First-principles data

compound; symmetry; system; method; remark; result; measured
Fe3C; R-3c; spins parallel; OFR2; -; "density of states within about 0.2 eV of the Fermi level 0.811 states/eV per atom; spin polarisation near the Fermi level -38.97 %; largest spin moment on one atom 2.107 μB"; -
Nb4Al; Fmmm; +1.5% uniaxial strain along [001]; r²SCAN; -; "longest distance from Nb to its first shell of neighbours 3.386 Å; mean transverse strain -0.416 %"; -
Ca2Ag4Zn3Ga; P-4m2; -; MACE-MPA-0 (machine-learned potential); -; lowest optical phonon at the zone centre (negative if imaginary) 40.79 cm⁻¹; -
PdPtZnTe6; P312; -; LDA; doubtful: it includes the strain energy of another functional's geometry; formation energy -0.30 eV/atom; -
In2SnAs; P63/mmc; -; HSE06; -; "elastic constant C33 92.45 GPa; elastic constant C44 27.57 GPa; Poisson's ratio (Hill average) 0.288; longitudinal speed of sound in a polycrystal 3.532 km/s; transverse speed of sound in a polycrystal 1.927 km/s; elastic Debye temperature 216.5 K"; -
Al5Sc3; Cmmm; -; PBEsol; -; elastic Debye temperature 539.9 K; -
Ca3As2; P63/mmc; -; r²SCAN; -; "hole mass (harmonic mean over directions) 1.511 m_e; median energy of the optical transitions 4.231 eV"; -
Zn10SeSTe8; C222; -; PBEsol; -; hole mass (harmonic mean over directions) 0.197 m_e; -
LiOH; R3m; -; BLYP; -; volume 8.1 Å³/atom; LiOH (P4/nmm): volume = 9.08 Å³/atom (diffraction)
Y2SSe2; R3m; -; r2SCAN+D3(BJ); -; bulk modulus 33 GPa; -
RbNa2Au3BiP; R3m; -; SevenNet-0 (machine-learned potential); "doubtful: it relaxed to a cell whose proportions differ from the given one's by over 8%; without LO-TO splitting"; highest zone-center phonon frequency 325 cm-1; -
TlAt; Fm-3m; -; r²SCAN; -; "lattice constant a 7.162 Å; density 7.492 g/cm³; mean distance to the nearest neighbour 3.581 Å"; -